Computed values

formula  space group  case  functional  result  expt.
LuZnScTe4  No. 12  -  hybrid DFT (HSE06)  calculated minimum vertical gap between the valence and conduction bands 1.00 eV  -
Na2Au3Zn14  No. 166  -  DFT (r2SCAN)  formation energy from the elements -0.14 eV atom⁻¹  -
ordered Sn0.5Ge0.5Te  No. 166  -  hybrid DFT (HSE06)  calculated electronic band gap 0.44 eV  -
La2O(CN2)2  No. 15  -  r2SCAN+rVV10  volume 13.7 Å3/atom  volume 13.86 Å³/atom (diffraction)
RaSr2Cl6  No. 71  -  r2SCAN0  calculated electronic band gap 7.52 eV  -
tavorite LiFe(PO4)F  -  -  r2SCAN+U  largest local moment 4.06 Bohr magnetons; saturation magnetisation μ_0M_s 0.00 T; energy gain of the FM state over the most stable alternative spin configuration -38 meV per magnetic atom  -
ArAs2  No. 164  -  r2SCAN+D4  formation energy from the elements 0.00 eV atom⁻¹  -
CuGeI3  P3m1  -  r2SCAN+D4  magnetic moment 0.00 μ_B/atom  -
CeIr4B4  P42/n  -  DFT (r2SCAN)  formation energy from the elements -0.63 eV atom⁻¹  -
RhPb  No. 191  -  DFT (r2SCAN)  formation energy from the elements -0.15 eV atom⁻¹  formation enthalpy -33 kJ/mol (high-temperature direct synthesis calorimetry)
Mn3SnSe5  C2221  -  r2SCAN+rVV10  volume 21.9 Å3/atom  -
tetragonal CsPb2Br5  I4/mcm  -  diffusion Monte Carlo on cohesion (with LDA's fixed nodes)  DMC cohesive energy 3.05 eV atom⁻¹  -
Mn3NiN antiperovskite  -  -  DFT-PBEsol  phonon-limited resistivity along the most conductive direction at 300 K 143.59 uOhm cm; magnitude of the mean phonon-limited current spin polarization 0.0 %; largest phonon-limited transport spin polarisation along any direction 0.0 %  -
rhombohedral CrCl3  No. 148  -  PBEsol+DMFT at 600 K, paramagnetic  largest unscreened (instantaneous) local moment along one axis within DMFT 3.21 Bohr magnetons; largest dynamically screened local magnetic moment along a single axis in the paramagnetic phase (DMFT) 3.0 Bohr magnetons; calculated energy gap of the paramagnetic state from dynamical mean-field theory 1.9 eV  optical gap 1.76 eV (single crystal, low-temperature absorbance)
V2Ni3Si  No. 194  nonmagnetic calculation  DFT (r2SCAN)  volume 11.5 Å3/atom  -
RaCu2Si2  No. 139  -  DFT (r2SCAN)  theoretical density 6.33 g cm⁻³; energy of cohesion 3.87 eV atom⁻¹; total density of states (TDOS) at E_F 0.461 per eV per atom  -